Simulation summary

Crystal & Space group & System & Method & Remark & Result & measured \\
\hline
NbInF$_3$ & Pm-3m & - & vdW-DF3-opt1 & - & average DOS within approximately ±0.2 eV of the Fermi level 1.255 states/eV per atom & - \\
C$_{14}$H$_{24}$N$_2$NiO$_{15}$P$_4$ & C2/c & (001) in-plane biaxial strain of -2% & rVV10 & - & magnetic moment per atom 0.03 μB/atom & - \\
Be2Hg3SSe4 & I-4m2 & - & optPBE-vdW & - & mean atomic volume 24.3 Å³/atom & - \\
Pb$_2$CoPO$_6$ & Fm-3m & - & vdW-DF2 & - & average DOS within approximately ±0.2 eV of the Fermi level 0.529 states/eV per atom; electron spin polarization in an energy window around E$_F$ -99.53 %; max. atomic spin moment m$_s$ 2.761 μ_B & - \\
SrCaTe4 & P4/nbm & - & PET-OMat-S (machine-learned potential) & - & mean atomic volume 33.6 Å³/atom & - \\
Sc$_2$S$_2$Se & Immm & shear strain of +1.5% between the [001] and [100] directions & HSE06 & - & calculated minimum direct band gap 2.619 eV; m$_h$* (harmonic average over directions) 0.342 m_0; ΔE vs. the undeformed cell 0.501 meV/atom; stress in shear 0.670 GPa & - \\
AuPTe & Cm & +2.4% uniaxial strain along [010], other dimensions held & HSE06 & doubtful & mean Fermi velocity ⟨v$_F$⟩ 7.574 10⁵ m/s & - \\
Sc$_7$BiO$_4$S$_8$ & I4mm & - & SevenNet-l3i5 (machine-learned potential) & - & formation energy -2.11 eV atom⁻¹ & - \\
Gd$_2$Cu$_2$S$_5$ & P4$_2$/m & - & GGA-PBEsol & - & theoretical density 5.638 g/cc; mean nearest-neighbour distance 2.433 Å; unit-cell edge length a 7.439 Å; c-axis lattice parameter 6.406 Å; mean Gd-site bond distance (CN = 8) 2.853 Å & - \\
InGa2BP4 & Amm2 & - & GFN1-xTB (tight binding) & - & mean atomic volume 20.6 Å³/atom & - \\
YGaCO & R-3m & at the lattice parameters of YAlCO & SevenNet-0 (machine-learned potential) & - & K$_0$ 174 GPa & - \\
C$_6$H$_2$F$_4$O$_2$ & P2$_1$/c & (010) in-plane biaxial strain of +1% & HSE06+D3(BJ) & - & mean atomic volume 11.1 Å³/atom & - \\
Tl$_2$PdF$_3$Br & Amm2 & - & HSE06 & - & calculated minimum direct band gap 2.933 eV & - \\
CuAu$_5$In$_2$ & Pmm2 & (010) in-plane biaxial strain of +2% & MACE-MPA-0 (machine-learned potential) & - & mean atomic volume 18.5 Å³/atom & - \\
Ag$_2$HfTeO$_6$ & Fm-3m & - & mBJ & doubtful & m$_h$* (harmonic average over directions) 2.728 m_0 & - \\
MgPb$_2$Zn$_3$Te$_6$ & P3m1 & at the lattice parameters of MgHg$_2$Zn$_3$Te$_6$ & r²SCAN & - & electron band mass 0.21 m_0 & - \\
RbNaCdTe$_2$ & P2/m & - & GGA-PBEsol & - & theoretical density 4.553 g/cc; mean nearest-neighbour distance 3.101 Å & - \\
C20H16Br2 & P-1 & +1.5% biaxial strain in the (001) plane & rVV10 & - & mean atomic volume 10.4 Å³/atom & unstrained C20H16Br2 (P-1): volume 10.60 Å³/atom (133 K, diffraction) \\
FePd$_3$Ni$_4$ & I4/mmm & - & PBEsol+DMFT & - & max. long-lived d moment (PM state) 2.772 μ_B; largest instantaneous d-shell magnetic moment 2.921 μ_B & - \\
CaPAsO$_6$ & P312 & at the lattice parameters of CaSbAsO$_6$ & vdW-DF & - & electron band mass 0.46 m_0 & - \\
ordered Sc$_{0.75}$In$_{0.25}$N & Pm-3m & (001) in-plane biaxial strain of +2% & GGA-PBEsol & doubtful & ⟨ε$_∞$⟩ 12.58; static refractive index n(0) averaged over directions 3.547 & - \\
PbGe$_3$Si$_{14}$C$_2$ & Pm & (100)-plane biaxial strain: +2%, cell clamped out of plane & r²SCAN & - & ΔE vs. the undeformed cell 10.93 meV/atom; average in-plane normal stress (+ tensile, − compressive) 4.350 GPa & - \\
Ir3Co2 & I4/mmm & - & MS-B86bl & - & average DOS within approximately ±0.2 eV of the Fermi level 1.095 states/eV per atom; electron spin polarization in an energy window around E$_F$ 2.39 %; max. atomic spin moment m$_s$ 1.395 μ_B & - \\
YLuC3N6 & R3 & - & GGA-PBEsol & - & mean atomic volume 15.5 Å³/atom & - \\
Mg8Al & I4/mmm & - & PET-OMat-S (machine-learned potential) & - & c$_{44}$ 20.22 GPa; Poisson's ratio ν$_H$ in the Hill approximation 0.298; speed of sound (longitudinal, polycrystalline) 5.705 km s⁻¹; transverse sound velocity v$_t$ of the polycrystalline aggregate 3.060 km s⁻¹; Debye temperature Θ$_D$ from the average sound velocity 362.8 K & - \\
CoPt$_2$Ni$_8$ & C2/m & (010) in-plane biaxial strain of +0.5% & HISS & - & calculated band gap 0.00 eV & - \\
CuZn2Ge & P63/mmc & - & MACE-MPA-0 (machine-learned potential) & - & frequency of the lowest Γ-point optical mode (negative values denote imaginary frequencies) 30.67 cm-1 & - \\
Sn₄Ge₄SeSTe₆ & P1̄ & biaxial ε∥ = +2.4%, (001) plane & HSE06 & - & calculated band gap 0.41 eV & - \\
Ta$_4$Si$_3$P & R-3m & - & HSE06 & - & formation energy -0.22 eV atom⁻¹ & - \\
Pb$_2$Hg$_3$Se$_2$Te$_3$ & C2/m & - & GGA-PBEsol & - & formation energy -0.19 eV atom⁻¹ & - \\
In3Ga2Sb5 & P4/mmm & - & GGA-PBEsol & - & average DOS within approximately ±0.2 eV of the Fermi level 0.526 states/eV per atom & - \\
FeBi2PbO6 & R3 & R3 order with 42% unlike pairs & GGA-PBEsol & doubtful: the cells may be in different spin or electronic states, so their differences needn't come from the stated change & energy per atom referenced to the R3-ordered phase with 100% unlike pairs -47.02 meV/atom & - \\